First-principles data

an As2NiY2(11-20) slab (P6_3/mmc, hexagonal) (6.1 Å slab) was studied in HSE03, where its calculated lowest direct band-gap energy E_dir equals 0.380 eV.
Within HISS, an AlAs4In4P(100) slab (I-4m2, tetragonal) (4.2 Å slab) is found to have a calculated lowest direct band-gap energy E_dir of 2.589 eV.
LiRb2S4V (Fddd, orthorhombic) was studied in HSE06, where its calculated lowest direct band-gap energy E_dir equals 2.684 eV.
A (100) slab of H4NiRb2 (ca. 9 Å thick, in the ordered crystal's own setting) was studied in HSE06, where its calculated lowest direct band-gap energy E_dir equals 2.816 eV.
Within HSE06, the (100) surface of SrAl2Te4 (I422) (12.3 Å film) is found to have a calculated lowest direct band-gap energy E_dir of 2.608 eV.
Within HSE06, a BaCuPS4(100) slab (I-4, tetragonal) (16.9 Å slab) is found to have a calculated lowest direct band-gap energy E_dir of 3.324 eV.
A (001) film of LuVO4 (about 8 Å thick (on the ordered crystal's own axes), with S for the outermost O) was studied in r2SCAN, where its calculated lowest direct band-gap energy E_dir equals 1.181 eV.
Within r2SCAN+rVV10+SOC, an ilmenite-type calcium stannate(10-11) slab (18.2 Å slab) is found to have a calculated lowest direct band-gap energy E_dir of 2.808 eV.
Within vdW-DF2, an AgLaOSe(100) slab (P4/nmm, tetragonal) (10.2 Å slab) is found to have a calculated lowest direct band-gap energy E_dir of 0.580 eV.
Within HISS, an InNOZn(100) slab (Pca2_1, orthorhombic) (11.7 Å slab) is found to have a calculated lowest direct band-gap energy E_dir of 2.131 eV.
Experimentally, bulk ZrO2 (monoclinic, P21/c) has a smallest direct gap of 5.3 eV (electron energy loss spectroscopy). The (010) surface of orthorhombic-I ZrO2 (Pbca) (10.0 Å film) was studied in HSE06, where its calculated lowest direct band-gap energy E_dir equals 5.237 eV.
a chalcopyrite CdSb2Sn(110) slab (18.4 Å slab) was studied in HISS+SOC, where its calculated lowest direct band-gap energy E_dir equals 0.785 eV.